rSCAN run on Sb2Se2Te in R-3m finished: calculated E_gap = 0.6 eV
HSE06 hybrid DFT run on BeCd6S3Te4 in R3m, at 8 GPa finished: calculated E_gap = 1.0 eV
rev-vdW-DF2 run on Sb3AsBi12 in R3m finished: calculated E_gap = 0.0 eV
B3PW91 run on CdMgS2 in P3m1 finished: calculated E_gap = 3.4 eV
HSE06 hybrid DFT run on BS in Fmm2 finished: calculated E_gap = 3.0 eV; vs expt.: BS (rhombohedral (r-BS), R-3m): optical gap = 3.1 eV (powder, absorption onset at 400 nm, p-type, UV-vis absorption)
r2SCAN+SOC run on In4La3Ge2 in C2/m finished: calculated E_gap = 0.0 eV
HSE06 hybrid DFT run on InSe in I4/mmm, +0.5% biaxial strain in the (001) plane (remark: doubtful) finished: calculated E_gap = 0.2 eV; vs expt.: unstrained InSe (γ, R3m): band gap = 1.26 eV (single crystal, 300 K, direct)
HSE06 hybrid DFT run on LaBa2SbO6 in Fm-3m finished: calculated E_gap = 5.9 eV
r2SCAN meta-GGA run on SnCdNa2Se4 in I-4, cell parameters taken from Na2MnSnSe4 finished: calculated E_gap = 1.8 eV
HSE06@PBE run on Pb2SbTaO6 in R-3, at 6 GPa finished: calculated E_gap = 1.8 eV
HSE06+D3(BJ) run on HfSn4S4Se6 in P3m1, +2% biaxial strain in the (0001) plane finished: calculated E_gap = 1.4 eV
HSE06 hybrid DFT run on post-aragonite calcium carbonate, at 8 GPa finished: calculated E_gap = 6.3 eV
GW (G0W0@PBE) run on AlInS3 in R3c, +1% (0001) biaxial strain finished: calculated E_gap = 2.4 eV
r2SCAN meta-GGA run on GaRh2Mn in I4/mmm finished: calculated E_gap = 0.0 eV
r2SCAN meta-GGA run on K2CsAsO4 in I-42m, uniaxially strained by +1% along [110] finished: calculated E_gap = 4.2 eV
HSE06 hybrid DFT run on Ga2Mn2Y2B in C2/m, +1% (100) biaxial strain, out-of-plane dimension fixed finished: calculated E_gap = 0.0 eV
HSE06 hybrid DFT run on B3 beryllium selenide, -2% (111) biaxial strain finished: calculated E_gap = 3.3 eV; vs expt.: unstrained BeSe (F-43m): band gap = 4.0 eV
HSE06 hybrid DFT run on InBiSn2Se2S3 in Cm finished: calculated E_gap = 0.4 eV
PBEsol+DMFT run on Co2W in Fd-3m finished: calculated E_gap = 0.0 eV
GW (G0W0@LDA) run on SrPbTeO6 in P312 finished: calculated E_gap = 3.6 eV
DFT-LDA run on C7H4F2Se in P2_1/m, at 0.5 GPa finished: calculated E_gap = 1.1 eV
DFT-LDA run on NbIr in P4/mmm, -1.6% biaxial strain in the (100) plane finished: calculated E_gap = 0.0 eV; vs expt.: unstrained NbIr (phase not stated): band gap = 0 eV (a metal, no gap)
HSE06 hybrid DFT run on NaSbV4O12 in P-1, +3% (001) biaxial strain finished: calculated E_gap = 2.5 eV
r2SCAN meta-GGA run on Cr5B3 in I4/mcm, +1.12% shear strain between [001] and [100] finished: calculated E_gap = 0.0 eV; vs expt.: unstrained Cr5B3 (I4/mcm): band gap = 0 eV (metallic, no gap)
HSE06+D3(BJ) run on W3NbS3Se5 in P3m1, -2% (0001) biaxial strain finished: calculated E_gap = 0.0 eV
DD-RSH-CAM run on CuBS2 in P2_1, uniaxially strained by +1.5% along [001], zero transverse strain finished: calculated E_gap = 2.6 eV; vs expt.: unstrained CuBS2 (I-42d): band gap = 3.61 eV (powder, UV-Vis diffuse reflectance)
HSE06 hybrid DFT run on B4SbAs3 in P-43m finished: calculated E_gap = 1.7 eV
r2SCAN meta-GGA run on Ta2Se3 in P21/m, -1.5% biaxial strain in the (001) plane finished: calculated E_gap = 0.0 eV
HSE06 hybrid DFT run on diniobium pentoxide (Nb2O5) in Pmma, +2% (001) biaxial strain, out-of-plane dimension fixed finished: calculated E_gap = 2.6 eV; vs expt.: unstrained Nb2O5 (U3O8 type): band gap = 3.3 eV
MGGAC run on silver gallium ditelluride (AgGaTe2) in P3m1 finished: calculated E_gap = 0.0 eV; vs expt.: AgGaTe2 (chalcopyrite, I-42d): band gap = 1.32 eV (300 K)
HSE06@PBE run on GeBiSbS4, nanosheet finished: calculated E_gap = 1.1 eV
WC run on Pb2MgSeTe2 in Immm finished: calculated E_gap = 0.7 eV